compound & symmetry & system & lab value & functional & calculated bandgap energy [eV] \\
\hline
Cd11Zn4InNTe15 & #8 & no spin & - & HSEsol & 1.18 \\
BiTeO4 & #9 & - & - & DD-RSH-CAM with spin-orbit coupling & 4.38 \\
cesium tetrafluoroaluminate & #88 & - & - & HSE06 & 9.20 \\
SnNb2O7 & C2/c & - & - & HSE06 & 4.31 \\
Ba5Sn2O9 & C2 & - & - & HSE06 & 4.31 \\
K3Gd(BO3)2 & #62 & - & - & HSE06 & 5.18 \\
Li3SiS & #166 & - & - & r2SCANh & 1.48 \\
YHgIO6 & #149 & - & - & r2SCAN+rVV10 & 1.09 \\
Ac3O3(BO3) & Cmc21 & - & - & HSE06 & 3.84 \\
ordered Hg0.5Zn0.5Te & #122 & - & - & HSE06 & 1.03 \\
LiMg3AlTeSe4 & #166 & - & - & HSE06 & 1.56 \\
ordered Ba0.75Sr0.25Te0.5Se0.5 & #6 & - & - & HSE06 & 2.39 \\
GaGePN4 & R3 & - & - & HSE06 & 4.83 \\
tetragonal potassium hexafluoroantimonate & #132 & - & - & r2SCAN & 6.18 \\
Cs2Bi4O11 & #12 & - & - & HSE06 & 1.72 \\
Ti4Pd20AgAu11In4 & #123 & - & - & r2SCAN & 0.00 \\
CuAl3TeS4 & #5 & - & - & HSE06 & 2.48 \\
ThTaN3 & #62 & - & - & an optimally tuned hybrid with spin-orbit coupling & 1.18 \\
Sr4ZrIr2O9 & #150 & - & - & HSE06 & 3.59 \\
CsTlZnB2O5 & #14 & - & - & HSE06 & 4.74 \\
silver & #8 & no spin & Ag (phase not stated): band gap = 0 eV (a metal, no gap) & r2SCAN+rVV10 & 0.00 \\
tungsten sulfoselenide & #164 & - & WSeS (P3m1): optical gap = 1.9 eV (film, 1 layer, 0 K, photoluminescence) & DD-RSH-CAM with spin-orbit coupling & 1.37 \\
K15MgIn15SnO32 & Cm & - & - & r2SCANh & 3.14 \\
MgRuO2(OH)2 & #176 & - & - & HSE06 & 1.74 \\
K2Ra2BaO4 & #166 & - & - & HSEsol & 3.30 \\
Ga2AlS4 & #164 & - & - & HSE06 & 2.36 \\
InHf2N3 & #164 & - & - & HSE06 & 0.72 \\
Ni3MnO6 & R3 & - & - & HSE06 & 2.44 \\
ferric molybdate & #2 & - & - & r2SCAN+U+rVV10 & 2.73 \\
lanthanum heptatantalate & #188 & - & - & r2SCAN & 3.68 \\
LiBi3O3SIF & P21/m & - & - & HSE06 & 1.55 \\
indium monosulfide & #187 & - & InS (orthorhombic, Pnnm): band gap = 2.07 eV (4.2 K) & DD-r2SCANH with spin-orbit coupling & 1.90 \\